When SrCaMg4In2O2 (P4/mmm) (1 + 1 superlattice) is calculated with MACE-MPA-0 (machine-learned potential), the bulk modulus is 54 GPa.

We ran hybrid DFT (HSE06) on HfSeTeZr (#6) ((2,2) superlattice) and found that its volume is 22.2 Å³ per atom.

We ran PET-OMAD-S (machine-learned potential) on LaPtCuZn2 (P4/nmm) (remark: doubtful: it relaxed to a cell whose proportions differ from the given one's by over 8%) and found that its bulk modulus is 90 GPa.

We ran hybrid DFT (HSE06) on Zr4Ag (I4/mmm) and found that its formation energy is -0.02 eV per atom.

We ran hybrid DFT (HSE06) on FrKAg2Te2 (P-3m1) and found that its electron effective mass is 0.13 electron masses.

We ran PBEsol+DMFT on 2H-NbS$_{2}$ and found that its largest lasting moment of a d shell in the paramagnet is 0.262 μB, its largest instantaneous moment of a d shell is 1.690 μB and its mass enhancement of the quasiparticles is 1.178.

We ran GW (G0W0@r2SCAN) on Sn2Pb2SSeTe2 (R3m) (2 + 2 superlattice) and found that its calculated band gap is 0.50 eV.

We ran DFT (r2SCAN) on AgCu$_{2}$Ta (#139) and found that its calculated band gap is 0.00 eV.

When Au$_{2}$Ba$_{2}$In (#71) is calculated with DFT (PBEsol), the density of states within about 0.4 eV of the Fermi level is 0.621 states/eV per atom.

When IrPbSn (#129) ((1,1) superlattice) is calculated with hybrid DFT (HSE06) (remark: doubtful: it includes the strain energy of another functional's geometry), the formation energy is -0.18 eV per atom.

When CsSbSr (#129) is calculated with DFT (r2SCAN), the hole mass (harmonic mean over directions) is 1.099 m_e.

We ran DFT (r2SCAN) on Zr6MnInBi (P-6) and found that its lattice constant a is 7.990 Å, its lattice constant c is 3.569 Å, its density is 7.793 g/cm³, its mean distance to the nearest neighbour is 2.856 Å and its mean distance from Zr to its 2 nearest neighbours is 2.830 Å.

We ran DFT (PBEsol) on CuMoNb$_{2}$ (#123) and found that its density of states within about 0.4 eV of the Fermi level is 0.758 states/eV per atom.

When B$_{2}$CLa$_{2}$NRh$_{2}$ (#99) ((1,1) superlattice) is calculated with vdW-DF-cx, the volume is 14.2 Å³ per atom.

We ran CAM-B3LYP on Al$_{2}$BrClSSe (#6) ((2,2) superlattice) (remark: doubtful: the k-mesh, or the interpolation on it, may be too coarse) and found that its onset of strong absorption (10 per μm) is 8.623 eV, its reflectance at 589 nm is 8.069 %, its refractive index at 589 nm is 1.794, its refractive index at 193 nm is 2.023 and its extinction coefficient at 193 nm is 0.000.

When Cd$_{3}$Nb (#221) is calculated with DFT (LDA), the volume is 18.5 Å³ per atom. Measurements on it find a volume of 18.72 Å³/atom (diffraction).

We ran hybrid DFT (HSE06) on InS (Pnnm) and found that its hole mass (harmonic mean over directions) is 0.526 m_e and its median energy of the optical transitions is 5.170 eV.

When AuIn (Pnma) is calculated with hybrid DFT (HSE06), the density of states within about 0.4 eV of the Fermi level is 0.267 states/eV per atom.

When Co$_{3}$Rh$_{3}$V$_{2}$ (#166) ((1,1) superlattice) is calculated with RPA@r2SCAN, the formation energy is -0.20 eV per atom.

We ran DFT (r2SCAN) on As$_{2}$MnP$_{2}$Ru (#3) ((2,2) superlattice) and found that its mean distance from As to its 4 nearest neighbours is 2.433 Å and its mean distance from P to its 4 nearest neighbours is 2.357 Å.

When FeNi$_{2}$Ta (#123) is calculated with DFT (PBEsol), the volume is 11.8 Å³ per atom.

We ran WC on Co$_{4}$MnSn$_{2}$Ti (#123) ((1,1) superlattice) (remark: doubtful: it includes the strain energy of another functional's geometry) and found that its formation energy is -0.26 eV per atom.

When B2 CuPd is calculated with LDA (VWN), the density of states within about 0.4 eV of the Fermi level is 1.188 states/eV per atom.

When NbS (#187) is calculated with PBEsol+DMFT, the largest lasting moment of a d shell in the paramagnet is 0.114 μB, the largest instantaneous moment of a d shell is 1.718 μB and the mass enhancement of the quasiparticles is 1.117.